Calculated properties

HSE06 gives ZnB4O7 (space group Cmcm) a calculated bandgap of 7.72 eV.
r2SCAN predicts that Sr2Sn (space group #62) has a calculated bandgap of 0.52 eV.
HSE06 gives MgZr(BO3)2 (space group R-3) a calculated bandgap of 6.13 eV.
HSEsol gives hexagonal Li2O2 a calculated bandgap of 4.74 eV. Experiment gives it an optical gap of 3.0 eV (powder, 295 K, UV/Vis diffuse reflectance).
r2SCAN gives Tm (space group #166) (remark: 4f levels left out) a calculated bandgap of 0.00 eV. Measurements on Tm (phase not stated) find a band gap of 0 eV (metallic, no gap).
DD-RSH-CAM with spin-orbit coupling gives Lu3SbO7 (space group #63) a calculated bandgap of 6.03 eV.
r2SCAN+rVV10 predicts that Sc3SnO (space group #127) has a calculated bandgap of 0.00 eV.
DD-r2SCANH with spin-orbit coupling predicts that Cu2InAlTe4 (space group I-4) has a calculated bandgap of 1.34 eV.
HSE06 predicts that Ag2CdGeSe4 (space group #82) has a calculated bandgap of 1.17 eV.
rev-vdW-DF2 gives Bi2O2(C4O4) (space group C2/m) a calculated bandgap of 1.69 eV.
HSE06 gives Li5AsS4Br2 (space group #38) a calculated bandgap of 3.21 eV.
HSE06 gives Pb3Ti2O7 (space group Cmc21) a calculated bandgap of 3.56 eV.
r2SCAN+rVV10 gives delafossite LaCuO2 (space group #166) a calculated bandgap of 2.71 eV.
HSE06 gives BeCdSn2As4 (space group #121) a calculated bandgap of 0.67 eV.
GW (G0W0@r2SCAN) predicts that CsDyS2 (space group P63/mmc) (remark: 4f levels left out) has a calculated bandgap of 3.87 eV.
HSE06 gives Mg4CdSe5 (space group R3m) a calculated bandgap of 2.69 eV.
HSE06 predicts that M'-YTaO4 has a calculated bandgap of 5.70 eV. When it is measured, the band gap is 5.1 eV (powder, absorption edge and luminescence excitation).
an optimally tuned hybrid with spin-orbit coupling gives Sr7HfN6 (space group #60) a calculated bandgap of 2.16 eV.
r2SCAN+rVV10 predicts that anti-Th3P4-type Nd4Sb3 (remark: 4f levels left out) has a calculated bandgap of 0.00 eV.
DD-RSH-CAM with spin-orbit coupling gives RbLiO (space group #62) a calculated bandgap of 5.84 eV.
HSE06 gives NdAg3Te3 (space group #148) (remark: 4f levels left out) a calculated bandgap of 1.72 eV.
HSE06+D3 predicts that kyawthuite (BiSbO4) (space group #15) has a calculated bandgap of 4.48 eV.
HSE06 predicts that Hf3SnO8 (space group #1) has a calculated bandgap of 5.35 eV.
HSE06+D3 predicts that HfBr2 (space group #160) has a calculated bandgap of 1.11 eV.